Compound & Symmetry & Case & Theory & Result & observed \\
\hline
Pt$_3$RuSr$_2$Si$_4$ & P$\bar{4}$m2, No. 115 & - & PBEsol & bulk modulus K 133 GPa & - \\
Pd$_2$Ta$_3$ & I4/mmm, No. 139 & under biaxial strain of +3% in the (100) plane & LAK & mean density of states in a window of roughly ±0.2 eV centred on E$_F$ 0.646 states/eV per atom & - \\
In$_2$Ni$_{12}$CrV & I4/mmm, No. 139 & - & PET-OMat-S (machine-learned potential) & min. optical phonon freq. at Γ (imag. as negative) 83.04 cm-1 & - \\
In$_3$NiAg$_{12}$ & P4/mmm, No. 123 & -2.4% [001] uniaxial strain & PBEsol & volume 17.0 Å3/atom & - \\
Sn$_3$VSe$_8$ & P$\bar{3}$m1, No. 164 & under biaxial strain of -2.25% in the (0001) plane & rev-vdW-DF2 & volume 24.2 Å3/atom & - \\
LaAg2Ga2 & I4/mmm & - & PET-OMat-S (machine-learned potential) & volume 21.5 Å3/atom & - \\
Pd$_8$W & I4/mmm, No. 139 & under +2.4% shear between [100] and [001] & EAM (force field) & total energy per atom referenced to zero strain 1.655 meV/atom; shearing stress 1.462 GPa & - \\
CaZrO3 & R-3c & - & rigid-ion Morse (force field) & volume 13.3 Å3/atom & CaZrO3 (Pm-3m): volume = 12.99 Å³/atom (diffraction) \\
FeMgLiO$_3$ & Imm2, No. 44 & +1.5% [001] uniaxial strain & r²SCAN & unit cell dimension a 2.952 Å; unit-cell edge length b 4.061 Å; c 9.055 Å; volumetric mass density 4.134 g/cc; mean nearest-neighbour distance 2.031 Å; minimum first-shell distance around O 2.027 Å & - \\
Ni3CuAl2 & P3m1 & - & r2SCAN+rVV10 & mean density of states in a window of roughly ±0.2 eV centred on E$_F$ 0.678 states/eV per atom & - \\
Ba$_4$SbO$_6$ & R$\bar{3}$c, No. 167 & - & HSE06 & volume 18.6 Å3/atom & - \\
ZnHg$_2$PbSe$_4$ & Pm, No. 6 & - & SevenNet-l3i5 (machine-learned potential) & heat of formation -0.36 eV per atom & - \\